Simulation summary

1. Nb4Co (Fmmm, No. 69): r²SCAN density 8.715 g/cm3, average distance from each atom to its closest neighbor 2.626 Å, cell length a 3.447 Å, cell length b 4.344 Å, c lattice constant 21.91 Å, mean Co-site bond distance (CN = 12) 2.718 Å
2. WRu (R3, No. 146): HSE06 calculated bandgap 0.00 eV; vs experiment: WRu (phase not stated): band gap = 0 eV (a metal, no gap)
3. SrRh2P2 (I4/mmm, No. 139): LDA minimum optical phonon frequency ω_min at the Γ point (imaginary modes negative) 100.9 cm⁻¹
4. AgCuZnGeSe4 (I-4, No. 82): PET-OMat-S (machine-learned potential) (remark: without LO-TO splitting) ω_max(Γ) 234 cm⁻¹
5. IrRhAgGa (F-43m, No. 216), lattice fixed to that of IrRhZnGa: MS2 mean density of states in a window of roughly ±0.2 eV centred on EF 0.881 states/eV per atom, average Fermi velocity 3.994 10⁵ m/s
6. MgCd2Zn3Se6 (P3m1, No. 156): HSE06 calculated smallest direct gap 1.914 eV
7. BaPbSn2F8 (Imm2, No. 44): r²SCAN V/N 18.4 Å³ per atom
8. NiAl4Ga (P4/mmm, No. 123): LDA mean density of states in a window of roughly ±0.2 eV centred on EF 0.259 states/eV per atom
9. molybdenum diarsenide (MoAs2) (C2/m, No. 12), external pressure of 5 GPa: r²SCAN cell length a 8.990 Å, cell length b 3.283 Å, c lattice constant 7.674 Å, density 8.268 g/cm3, average distance from each atom to its closest neighbor 2.519 Å, minimum distance from Mo to its nearest neighbors 2.555 Å; vs experiment: MoAs2 (monoclinic, C2/m): a = 9.064, c = 7.718 Å (single crystal, X-ray diffraction, on the paper's own axes)
10. FeZnSn2O6 (R3, No. 146): PBEsol+DMFT largest persistent d-electron local moment in the paramagnet 3.846 μ_B, maximum instantaneous local moment of a d shell 3.868 μ_B
11. RbKTl2Br4 (P2/m, No. 10): LDA average electron effective mass 0.38 m_0
12. WZrC2 (P-6, No. 174): PET-OMat-S (machine-learned potential) bulk modulus 243 GPa
13. Ti6Nb2VZn3 (Cmmm), -2.4% biaxial strain in the (001) plane: r²SCAN cell length a 4.434 Å, cell length b 13.34 Å, c lattice constant 6.430 Å, density 6.290 g/cm3, average distance from each atom to its closest neighbor 2.708 Å, minimum distance from V to its nearest neighbors 2.690 Å
14. KTl3F4 (Pm, No. 6): PBEsol static k value 23.4
15. In2Al2N3P (P3m1, No. 156): r²SCAN minimum optical phonon frequency ω_min at the Γ point (imaginary modes negative) 37.50 cm⁻¹
16. chalcopyrite AgAlS2 (I-42d), +2.4% biaxial strain in the (001) plane, other dimensions held: r²SCAN strain energy 10.76 meV/atom, average in-plane normal stress (+ tensile, − compressive) 3.270 GPa
17. B1 niobium(IV) carbide: r²SCAN V/N 11.2 Å³ per atom; vs experiment: volume = 11.16 Å³/atom (diffraction)
18. Ca2HfOS3 (Immm, No. 71): r²SCAN (remark: without LO-TO splitting) ω_max(Γ) 526 cm⁻¹
19. CaLaPd2As2 (P-3m1, No. 164): HSE06 formation energy from the elements -1.32 eV atom⁻¹
20. CaYS2 (P4/mmm, No. 123): PET-MAD-S 1.6 (machine-learned potential) shear modulus (VRH average) 39.18 GPa, E_VRH 100.1 GPa, C11 125.5 GPa, C12 77.97 GPa, C13 23.96 GPa, C33 172.9 GPa
21. Pd3CuZn2 (P4/mmm, No. 123): r2SCAN+rVV10 mean density of states in a window of roughly ±0.4 eV centred on EF 0.262 states/eV per atom
22. ordered Si0.5Ge0.25Sn0.25 (P3m1, No. 156), ε_biax = -1% in the (10-10) plane: r²SCAN calculated bandgap 0.00 eV
23. HfScTa2Ga2 (Imma): WC (remark: doubtful: it includes the strain energy of another functional's geometry) formation energy from the elements -0.35 eV atom⁻¹
24. Ta2V3Al (R-3m, No. 166): HISS mean density of states in a window of roughly ±0.4 eV centred on EF 0.744 states/eV per atom
25. Al5P3BiSb (R3m, No. 160), shear strain of +1.8% between the [1-100] and [0001] directions: r²SCAN average distance from each atom to its closest neighbor 2.454 Å, minimum distance from Bi to its nearest neighbors 2.623 Å, longest Bi–neighbour distance in the first coordination sphere 2.724 Å
26. Ca2MoO5 (C2, No. 5): PET-OMAD-S (machine-learned potential) minimum optical phonon frequency ω_min at the Γ point (imaginary modes negative) 156.0 cm⁻¹
27. PdNi2Al (P4/mmm), -1.5% uniaxial strain along [001], other dimensions held: PBEsol+DMFT largest persistent d-electron local moment in the paramagnet 0.219 μ_B, maximum instantaneous local moment of a d shell 1.004 μ_B, QP mass enhancement 1.818
28. GaAl4PN4 (P1, No. 1): r²SCAN V/N 12.1 Å³ per atom
29. MgCdHg2Se4 (I-42m), +0.8% uniaxial strain along [100]: PBE0 calculated bandgap 1.69 eV
30. ZrAlGa2 (P4/mmm, No. 123), lattice fixed to that of ZrZnGa2: r²SCAN (remark: doubtful) minimum optical phonon frequency ω_min at the Γ point (imaginary modes negative) 124.7 cm⁻¹
31. HfZr2SSe5 (Cm): r2SCAN+D3(BJ) (remark: doubtful) average electron effective mass 0.54 m_0
32. WSi5C6 (P3m1): GFN1-xTB (tight binding) mean density of states in a window of roughly ±0.4 eV centred on EF 0.208 states/eV per atom, shear modulus (VRH average) 109.7 GPa, E_VRH 277.1 GPa, C11 345.0 GPa, C12 122.7 GPa, C13 102.2 GPa